Computed values

At the r2SCAN meta-GGA level, trigonal Ba<sub>3</sub>Al<sub>2</sub>Si<sub>4</sub> (P-3m1) shows a density of 3.94 g/cm3, a formation energy ΔE<sub>cp</sub> relative to the most competing phases of 14 meV per atom, a cohesive energy E<sub>c</sub> of 4.00 eV atom⁻¹ and a total DOS at the Fermi energy of 0.34 per eV per atom.
According to r2SCAN meta-GGA, MnP (Fm-3m) has a density of 4.57 g/cm3, a cohesive energy E<sub>c</sub> of 3.77 eV atom⁻¹ and a total DOS at the Fermi energy of 0.336 per eV per atom. Experimentally, MnP (Pnma) has a density of 5.706 g/cm³ (X-ray).
According to r²SCAN+rVV10, rhombohedral CsAgF<sub>6</sub> (R-3) has a formation energy of -1.57 eV atom⁻¹.
At the HSE06 hybrid DFT level, cubic ordered Cd<sub>0.25</sub>Zn<sub>0.75</sub>S (P-43m) shows a calculated minimum direct band gap of 2.94 eV. As measured, Cd0.25Zn0.75S (alloy, P63mc) has a band gap of 3.2 eV (film, optical absorption).